Calculated properties

Experiment gives Fe3Pt (Pm-3m) an ordered moment of 2.7 μB (Cu3Au type, for Fe, 4.2 K, atomically ordered). We ran GGA-PBEsol on L12 Fe3Pt (space group Pm-3m) and found that its DOS near EF (about ±0.2 eV) is 1.151 states/eV per atom, its average Fermi velocity is 3.164 10⁵ m/s, its spin polarisation near the Fermi level is -40.61 % and its max. atomic spin moment ms is 2.604 μB. In the lab, TiCo (Pm-3m) shows a shear modulus of 54 GPa, a Young's modulus of 143 GPa and a C11 of 203 GPa (rectangular parallelepiped resonance). When B2 TiCo is calculated with GGA-PBE, the DOS near EF (about ±0.2 eV) is 0.904 states/eV per atom, the average Fermi velocity is 3.395 10⁵ m/s, the spin polarisation near the Fermi level is 41.93 %, the shear modulus (VRH average) is 67.25 GPa, the Young's modulus (Voigt–Reuss–Hill average) is 177.4 GPa and the elastic stiffness constant C11 is 253.4 GPa. We ran revTPSS on CdSnS2 (space group P4mm) (pressurized to 1 GPa) and found that its DOS near EF (about ±0.2 eV) is 0.164 states/eV per atom and its average Fermi velocity is 3.911 10⁵ m/s. We ran revPBE+D3(BJ) on NaBi2 (space group Fd-3m) (remark: doubtful) and found that its DOS near EF (about ±0.2 eV) is 0.617 states/eV per atom. When Ge2Ga2Te5 (space group P-3m1) is calculated with rev-vdW-DF2, the DOS near EF (about ±0.2 eV) is 0.407 states/eV per atom. When Cu (Fm-3m) is measured, the C11 is 170 GPa (fcc, single crystal, listed beside 0 K calculations), the C12 is 123 GPa (fcc, single crystal, 298 K) and the C44 is 75.39 GPa (single crystal, 300 K). When Cu is calculated with WC, the DOS near EF (about ±0.2 eV) is 0.287 states/eV per atom, the average Fermi velocity is 11.29 10⁵ m/s, the elastic stiffness constant C11 is 209.8 GPa, the elastic stiffness constant C12 is 164.0 GPa and the elastic stiffness constant C44 is 106.5 GPa. We ran GGA-PBEsol on beta-MoGe2 (space group I4/mmm) and found that its DOS near EF (about ±0.2 eV) is 0.254 states/eV per atom and its average Fermi velocity is 4.031 10⁵ m/s. We ran rev-vdW-DF2 on CuSnO2 (space group P4mm) (ε_biax = +1.5% in the (001) plane) (remark: doubtful) and found that its DOS near EF (about ±0.2 eV) is 0.478 states/eV per atom and its average Fermi velocity is 3.075 10⁵ m/s. When ordered PbSn0.5Ge0.5 (space group P-4m2) (uniaxial [110] strain of -1%) is calculated with DFT-LDA, the DOS near EF (about ±0.2 eV) is 0.138 states/eV per atom, the energy difference ΔE with respect to the unstrained lattice is 0.391 meV/atom and the uniaxial stress (tension positive) is -0.389 GPa. When CoPtGe2Si2 (space group R-3m) is calculated with GGA-PBE, the DOS near EF (about ±0.2 eV) is 0.231 states/eV per atom. When InS (space group P63/mmc) (initial structure: NiAs type) is calculated with r2SCAN+rVV10, the DOS near EF (about ±0.2 eV) is 0.310 states/eV per atom and the average Fermi velocity is 7.587 10⁵ m/s. We ran r²SCAN on SiC (space group P-6m2) and found that its DOS near EF (about ±0.2 eV) is 0.258 states/eV per atom, its average Fermi velocity is 11.47 10⁵ m/s and its energy relative to the P3m1 phase is 1478 meV/atom. When MoPt2-type VPt2 is calculated with GGA-PBE, the DOS near EF (about ±0.2 eV) is 0.715 states/eV per atom and the average Fermi velocity is 4.459 10⁵ m/s. We ran GGA-PBE on Ta2WCN2 (space group Amm2) and found that its DOS near EF (about ±0.2 eV) is 0.054 states/eV per atom. When Li2HfCoP2 (space group P-4m2) is calculated with WC, the DOS near EF (about ±0.2 eV) is 0.393 states/eV per atom, the spin polarisation near the Fermi level is -30.81 % and the max. atomic spin moment ms is 0.724 μB. When MoReS4 (space group P-6m2) (constrained to the MoReSe4 lattice) is calculated with r²SCAN, the DOS near EF (about ±0.2 eV) is 0.421 states/eV per atom.